First-principles data

## KCu3S2 (potassium copper sulfide) (P-3m1)
HSE06 results
theoretical min. direct gap: 2.58 eV
experiment: KCu3S2 (C2/m): band gap = 1.46 eV (powder, UV-vis absorption)

## MgBe2O3 (magnesium beryllium oxide) (Cmc2_1), compare: mixture
BEEF-vdW results
energy of formation ΔEf at the BEEF-vdW level: -2.704 eV/atom
BEEF-vdW ensemble standard deviation of the formation energy: 0.348 eV/atom
uncertainty in the energy above the competing-phase mixture: 9 meV/atom
proportion of ensemble members predicting it to be more stable than the competing-phase mixture: 0.0 %

## Ni5ZnB4 (nickel zinc boride) (C2/m)
PBE results
density ρ: 7.47 g cm⁻³
formation energy ΔEcp relative to the most competing phases: 7 meV/atom
E_coh per atom: 5.26 eV/atom
density of states at the Fermi level: 0.34 per eV per atom

## Ac2CoMnO6 (actinium cobalt manganese oxide) (C2/m), element: Co
PBEsol+U+V results
average Hubbard interaction ⟨U⟩ by the linear-response (LR) method: 8.49 eV
average intersite interaction V with the ligands from linear-response theory: 0.89 eV
d character of the VBM (PBEsol+U+V): 12 %

## GaOCl (Pca2_1)
DD-RSH-CAM with spin-orbit coupling results
theoretical smallest vertical gap relative to the band gap Eg, both from DD-RSH-CAM: 0.00 eV

## Eu2O(O2)2 (P-3m1)
the learned potential PET-OMATPES results
energy of the lowest competing structure found relative to the crystal (both relaxed with a machine-learned potential only): -322 meV/atom

## intermetallic Tb3Ga2 (I4/mcm)
r²SCAN results
density ρ: 8.12 g cm⁻³
formation energy ΔEcp relative to the most competing phases: -17 meV/atom
density of states at the Fermi level: 0.45 per eV per atom

## IrSeBr (C2/m)
HSE06 results
theoretical min. direct gap: 1.79 eV

## FrFeF3 (francium iron fluoride) (C2/c)
HSE06 results
net magnetization: 0.80 Bohr magnetons per atom

## Li3VO4 (lithium vanadium oxide) (Cmcm)
r2SCAN+U results
theoretical energy band gap: 4.39 eV
experiment: Li3VO4 (Pmn21): optical gap = 3.87 eV (single crystal, UV-visible transmission edge)

## Mo5SiB2 T2 phase
PBE results
volume per atom: 12.7 A^3/atom
experiment: volume = 12.47 Å³/atom (diffraction)

## K2SeBr6 (P4/mnc)
r2SCAN+rVV10 results
net magnetization: 0.00 Bohr magnetons per atom